GFN1-xTB (tight binding) predicts that ordered W<sub>0.75</sub>Mo<sub>0.25</sub>Se<sub>1.75</sub>Te<sub>0.25</sub> (#8) (strained +2.25% in shear between [001] and [010]) has a theoretical energy gap of 1.00 eV.
r²SCAN+D3(BJ) gives δ-GaSe (P63mc) (+1% uniaxial strain along [11-20]) a reciprocal of the direction-averaged inverse hole effective mass of 0.303 m_e, an energy difference ΔE with respect to the unstrained lattice of 0.669 meV/atom and a σ<sub>uniaxial</sub> (tensile > 0) of 0.930 GPa. Experiment gives GaSe (P63mc) a hole mass of 2.16 m_e (film, 1 layer, in the basal plane, room-temperature ARPES).
PBEsol predicts that CuF<sub>4</sub>K<sub>2</sub> (#69) (remark: not the ground state) has a total magnetic moment per atom of 0.00 μB per atom.
PBE gives Cd<sub>2</sub>Mg<sub>5</sub>O<sub>7</sub> (#139) (biaxial ε<sub>∥</sub> = +3%, (001) plane) a conduction-band effective mass of 0.25 m_e.
PBEsol predicts that ordered Hf<sub>0.5</sub>Zr<sub>0.5</sub>O<sub>2</sub> (#115) (biaxial ε<sub>∥</sub> = -1.6%, (001) plane) has a theoretical energy gap of 4.29 eV.
PBE predicts that ordered InP<sub>0.2</sub>As<sub>0.4</sub>Sb<sub>0.4</sub> (#160) has a lattice parameter a of 4.470 angstrom, a c-axis lattice parameter of 54.86 angstrom, a density of 5.240 g/cm^3, a mean nearest-neighbour (NN) spacing of 2.703 angstrom, a shortest bond length from P to its first coordination sphere of 2.580 angstrom and a maximum distance from P to its first-shell neighbors of 2.685 angstrom.
PBE predicts that AsCuSiZr (#129) has a density of states within about 0.2 eV of the Fermi energy of 0.182 states/eV per atom.
PW91 predicts that BiGaMn<sub>2</sub>Pt<sub>2</sub> (#160) (nonmagnetic calculation) has a density of states within about 0.4 eV of the Fermi energy of 1.928 states/eV per atom.
MACE-MPA-0 (machine-learned potential) gives Fe3CoNi8 (Pmmm) (-2.25% biaxial strain in the (100) plane, other dimensions held) an energy difference ΔE with respect to the unstrained lattice of 17.55 meV/atom and a ⟨σ<sub>∥</sub>⟩ (tension positive) of -12.02 GPa.
SevenNet-l3i5 (machine-learned potential) gives LiNa<sub>2</sub>S<sub>3</sub> (#38) (ε<sub>biax</sub> = +2% in the (001) plane, all other strains zero) an energy difference ΔE with respect to the unstrained lattice of 2.806 meV/atom and a ⟨σ<sub>∥</sub>⟩ (tension positive) of 1.020 GPa.
LDA predicts that ordered Rb<sub>0.5</sub>Na<sub>0.5</sub>PbCl<sub>3</sub> (#123) (P = 1.5 GPa) has a conduction-band effective mass of 0.56 m_e.
SevenNet-l3i5 (machine-learned potential) predicts that tetrataenite (FeNi) (P = 15 GPa) has a frequency of the lowest Γ-point optical mode (negative values denote imaginary frequencies) of 227.9 1/cm.